compound  space group  case  experiment  functional  remark  result
Hf2Ti2S4TeSe3  -  atomically thin sheet  -  r²SCAN  doubtful  conduction band minimum below the vacuum level 5.4 eV
RbMnTe2  I-4m2  under biaxial strain of +3% in the (001) plane, other dimensions fixed  -  GGA-PBEsol  -  mean NN distance 2.919 Å; shortest Te–neighbor distance in the first coordination shell 2.619 Å; first-shell Te bond distance (max.) 2.619 Å
Si3GeSn2  I-4m2  -  -  GGA-PBEsol  -  a 4.134 Å; lattice constant c 17.56 Å; ρ_calc 4.362 g cm⁻³; mean NN distance 2.514 Å; shortest Ge–neighbor distance in the first coordination shell 2.458 Å; first-shell Ge bond distance (max.) 2.458 Å
defect chalcopyrite CdGa2Se4  I-4  -  -  GGA-PBEsol  -  formation enthalpy -0.6 eV per atom
β-NaFeO2-type LiGaSe2  -  -  -  LDA  -  effective mass of electrons 0.24 m_0
AgPb4O4Cl  -  atomically thin sheet, ε_biax = -0.5% in plane  -  GGA-PBE  -  conduction band minimum below the vacuum level 2.8 eV
CuCrO2  C2/m  +1% biaxial strain in the (001) plane, other dimensions held  unstrained CuCrO2 (R-3m): band gap = 3.2 eV  PW91  -  calculated bandgap 1.4 eV
CdZn5S6  P3m1  -  -  LDA  -  a 3.782 Å; lattice constant c 18.79 Å; ρ_calc 4.508 g cm⁻³; mean NN distance 2.307 Å
Zn2SeS  P3m1  -  -  MACE-MPA-0 (machine-learned potential)  -  average volume per atom 22 Å³ per atom
cubic perovskite PbSnO3  Pm-3m  -  PbSnO3 (Fd-3m): volume = 15.39 Å³/atom (diffraction)  r²SCAN  -  average volume per atom 14 Å³ per atom
LiIn  Fd-3m  -  -  GGA-PBE  -  formation enthalpy -0.3 eV per atom
Hf2SnSiO8  I-4m2  +3% biaxial strain in the (100) plane  -  MACE-MPA-0+D3(BJ) (machine-learned potential)  -  average volume per atom 13 Å³ per atom
CuGa5Se8  F-43m  at the lattice parameters of CuAl5Se8  -  r²SCAN  -  calculated bandgap 0.0 eV
MgSnSb2  R3m  -  -  PBE+D3(BJ)  -  average volume per atom 34 Å³ per atom
CuAlO2  P4/mmm  -  -  PBE+U+D3(BJ)  -  DOS near E_F (about ±0.2 eV) 0.113 states/eV per atom
Mo2Si5C7  R3m  -  -  GGA-PBEsol  -  formation enthalpy 0.0 eV per atom
AlGaP2  P-4m2  -  -  GGA-PBE  -  softest optical mode frequency at q = 0 (negative if unstable) 122.7 cm⁻¹
Ba2ZrTiO6  Fm-3m  under uniaxial strain of -0.5% in the [001] direction  -  GGA-PBEsol  -  calculated smallest direct gap 2.326 eV
Hf4ZrS10  -  atomically thin sheet, uniaxially strained in-plane by +1%, normal to a shortest lattice vector  -  LDA  -  E_strained − E_unstrained 0.831 meV/atom; uniaxial stress (tension positive) 0.811 N/m
Hf3TiO8  I-42m  -  -  revTPSS  doubtful: it includes the strain energy of another functional's geometry  formation enthalpy -3.4 eV per atom
Be2BiBr  P3m1  -  -  PBE+D3(BJ)  -  average volume per atom 23 Å³ per atom
Li2WO4  Fd-3m  +2.4% isotropic strain within the (001) plane  unstrained Li2WO4 (C2/c): volume = 10.36 Å³/atom (diffraction)  SevenNet-l3i5 (machine-learned potential)  -  average volume per atom 12 Å³ per atom
Mg5Cd2O7  I4/mmm  +1.5% isotropic strain within the (001) plane  -  GGA-PBE  -  m_h* (harmonic average over directions) 0.721 m_0; E_strained − E_unstrained 3.333 meV/atom; average in-plane stress (tensile positive) 3.284 GPa
PbSiS4  P-4m2  -  -  GW (G0W0@PBE)  -  calculated smallest direct gap 1.494 eV